DFT results

Formula  Symmetry  Case  Functional  Remark  Result  observed
NaCs2AsCl6  Fm-3m, cubic  -  LDA  -  V/N 26.6 Å³ per atom  -
Zr2Te  P6_3/mmc, hexagonal  -  r2SCAN  without LO-TO splitting  highest-frequency Γ mode without LO–TO splitting 233 cm-1  -
ordered Mg0.2Zn0.8Se0.8Te0.2  Imm2, orthorhombic  -  PBEsol  -  lowest optical-branch frequency at the BZ center (negative for an imaginary mode) 42.08 cm-1  -
Pb4CdSSe4  I-4m2, tetragonal  -  r2SCAN  without LO-TO splitting  highest-frequency Γ mode without LO–TO splitting 223 cm-1  -
CaIrAl3  I4mm  -  PET-OMat-S (machine-learned potential)  without LO-TO splitting  highest-frequency Γ mode without LO–TO splitting 341 cm-1  -
ferroelectric LiNbO3  R3c  +1.2% uniaxial strain along [0001]  QSGW  -  calculated minimum direct band gap 6.308 eV  unstrained LiNbO3 (R3c): smallest direct gap 4.12 eV (optical absorption)
EuAgSeF  P4/nmm  -  PBEsol  -  lowest optical-branch frequency at the BZ center (negative for an imaginary mode) 48.18 cm-1  -
ordered AlP0.8Sb0.2  Imm2, orthorhombic  -  PBEsol  -  formation enthalpy -0.45 eV per atom  -
CuYOSe  P4/nmm, tetragonal  under 10 GPa  HSE06  -  V/N 15.0 Å³ per atom  -
Ti3SiC  Pm-3m, cubic  -  r2SCAN  -  lowest optical-branch frequency at the BZ center (negative for an imaginary mode) 108.0 cm-1  -
RhW  P4/mmm, tetragonal  -  HSE06  -  density of states N(E) averaged over approximately EF ± 0.2 eV 0.336 states/eV per atom; average Fermi velocity 10.23 10⁵ m/s  -
Al2Ga2In3As7  R3m, rhombohedral  -  MS-PBEl  doubtful: it includes the strain energy of another functional's geometry  formation enthalpy -0.33 eV per atom  -
Pt2MnSc  I4/mmm, tetragonal  -  AM05  -  density of states N(E) averaged over approximately EF ± 0.2 eV 0.522 states/eV per atom; average Fermi velocity 4.362 10⁵ m/s; DOS spin polarization near EF -47.09 %; maximum atom-resolved spin moment 3.799 μ_B  -
ordered Hg0.5Zn0.5PbTe2  C2/m, monoclinic  at the lattice parameters of HgSn2ZnTe4  PBEsol  -  lowest optical-branch frequency at the BZ center (negative for an imaginary mode) 39.69 cm-1  -
CoMn  Pm-3m, cubic  (110) biaxial strain, ε∥ = +3.6%, ε⊥ = 0  r2SCAN  without LO-TO splitting  highest-frequency Γ mode without LO–TO splitting 261 cm-1  -
CuGeF6  P-1, triclinic  -  HISS  -  maximum atom-resolved spin moment 0.887 μ_B  -
Ti4CN3  I4/mmm  -  PBEsol  -  density of states N(E) averaged over approximately EF ± 0.2 eV 0.342 states/eV per atom; arithmetic mean of the Voigt and Reuss shear moduli 207.8 GPa; Hill-averaged Young's modulus 504.0 GPa; c11 623.8 GPa; c12 139.2 GPa; c13 127.8 GPa  -
CuNiZn  Imma, orthorhombic  -  PBEsol  -  density of states N(E) averaged over approximately EF ± 0.2 eV 0.568 states/eV per atom; arithmetic mean of the Voigt and Reuss shear moduli 47.70 GPa; Hill-averaged Young's modulus 129.5 GPa; Drude ħω_p (rms average over x, y and z) 5.699 eV; ⟨ρλ⟩ (orientational average) 8.095 10⁻¹⁶ Ω m²; Poisson's ratio (Hill) 0.358  -
ZnHfN2  I-42d  +1.6% biaxial strain in the (001) plane  r2SCAN+D3(BJ)  -  lowest optical-branch frequency at the BZ center (negative for an imaginary mode) 141.3 cm-1; average high-frequency dielectric constant 6.249; static refractive index n(0) averaged over directions 2.500; birefringence Δn (ne − no) 0.023  -
awaruite (FeNi3)  -  -  HISS  -  density of states N(E) averaged over approximately EF ± 0.2 eV 0.144 states/eV per atom; DOS spin polarization near EF 74.77 %; maximum atom-resolved spin moment 3.638 μ_B  ordered moment 2.99 μB (Cu3Au type, for Fe, ordered state)
Zn5MgSe6  Pmm2, orthorhombic  -  N12  -  V/N 23.0 Å³ per atom  -
Al2Co3Fe  P4/mmm, tetragonal  -  MS-PBEl  -  calculated band gap 0.00 eV  -
Ti3SSe5  P3m1  at 2 GPa  r2SCAN+D3(BJ)  -  calculated band gap 0.00 eV  -
ordered LaTa0.5Nb0.5O4  Cm, monoclinic  -  SevenNet-0 (machine-learned potential)  -  V/N 14.1 Å³ per atom  -
cubic BaFeO3  Pm-3m  -1.2% biaxial strain in the (111) plane  HSE06  -  V/N 12.0 Å³ per atom  unstrained BaFeO3 (R3m): volume 13.08 Å³/atom (293 K, diffraction)
GaHfCo2  P4/mmm, tetragonal  biaxially strained by -3% in the (001) plane  r2SCAN  -  lowest optical-branch frequency at the BZ center (negative for an imaginary mode) 110.0 cm-1  -
LiK2Sb  F-43m, cubic  -  r2SCAN+D3(BJ)  -  calculated minimum direct band gap 1.854 eV  -
RbY2InS4  P-6m2  -  WC  doubtful  electron effective mass 0.77 m_e  -
GaSc3O  Pmmm, orthorhombic  -  r2SCAN+D3(BJ)-ATM  -  density of states N(E) averaged over approximately EF ± 0.2 eV 0.494 states/eV per atom; Drude ħω_p (rms average over x, y and z) 3.379 eV; ⟨ρλ⟩ (orientational average) 17.53 10⁻¹⁶ Ω m²; relative total energy (Pm-3m phase taken as zero) 97.70 meV/atom  -
D0a Cu3Ti  -  -1.5% axial strain in the [100] direction  HSE12  without LO-TO splitting  highest-frequency Γ mode without LO–TO splitting 268 cm-1  -
AlAgMg2Se4  I-42m, tetragonal  -  TPSS  -  formation enthalpy -0.97 eV per atom  -
InNaAg2I4  P2/m, monoclinic  -  PBEsol  -  arithmetic mean of the Voigt and Reuss shear moduli 8.10 GPa; Hill-averaged Young's modulus 22.16 GPa; Poisson's ratio (Hill) 0.369; longitudinal wave velocity of the polycrystalline aggregate 2.606 km s⁻¹; polycrystalline shear wave velocity 1.189 km s⁻¹  -